Computed values

We ran PET-OMat-S (machine-learned potential) on MgSr$_{2}$Cl$_{6}$ (C2/m) and found that its average volume per atom is 27 A^3/atom.

When Cd$_{2}$Pb$_{2}$SSe$_{3}$ (R3m) is calculated with SG4, the average volume per atom is 32 A^3/atom.

We ran DFT-HSE06 on Au$_{2}$Pd$_{2}$AgNi (P3m1) (remark: doubtful) and found that its average volume per atom is 16 A^3/atom.

We ran PET-OMat-S+D3(BJ) (machine-learned potential) on C$_{6}$H$_{12}$ (P2$_{1}$/c) and found that its average volume per atom is 8 A^3/atom. Experimentally, it has a volume of 8.02 Å³/atom (110 K, diffraction).

When Al$_{4}$NP$_{2}$Sb (P3m1) is calculated with DFT-r2SCAN, the average volume per atom is 20 A^3/atom.

When CrTa2NbN4 (R3m) is calculated with DFT-r2SCAN, the average volume per atom is 10 A^3/atom.

When B2 TiNi (8 GPa) is calculated with TPSS, the average volume per atom is 13 A^3/atom. When TiNi (P21/m) at ambient pressure is measured, the volume is 13.70 Å³/atom (diffraction).

We ran PET-OMAD-S (machine-learned potential) on ZrCu$_{2}$Cs$_{2}$Te$_{4}$ (P2) (C222 configuration, 100% heteroatomic pairs) and found that its average volume per atom is 32 A^3/atom.

We ran DFT-r2SCAN on RhLi$_{2}$Cs$_{2}$O$_{4}$ (Immm) ((001) biaxial strain, ε = +1%) and found that its average volume per atom is 16 A^3/atom.

We ran PET-OMAD-S (machine-learned potential) on Pb3Hg5S8 (P3m1) and found that its average volume per atom is 28 A^3/atom.

We ran DFT-r2SCAN on Sn$_{3}$Si$_{2}$ (R$\bar{3}$m) (1 GPa) and found that its average volume per atom is 28 A^3/atom.

We ran PET-OMat-S (machine-learned potential) on Au$_{3}$K$_{2}$CsSb$_{2}$ (R$\bar{3}$m) and found that its average volume per atom is 34 A^3/atom.

We ran PET-OMat-S (machine-learned potential) on Ga$_{2}$Co$_{2}$Ir$_{2}$MnHf (P$\bar{4}$m2) and found that its average volume per atom is 14 A^3/atom.

We ran DFT-HSE06 on AlCu$_{7}$ (I4/mmm) and found that its average volume per atom is 12 A^3/atom.

We ran r²SCAN+D3(BJ) on C$_{6}$Br$_{3}$Cl$_{3}$ (C2/c) and found that its average volume per atom is 21 A^3/atom.

We ran MS0 on BaTeP2O8 (C2/m) and found that its average volume per atom is 15 A^3/atom.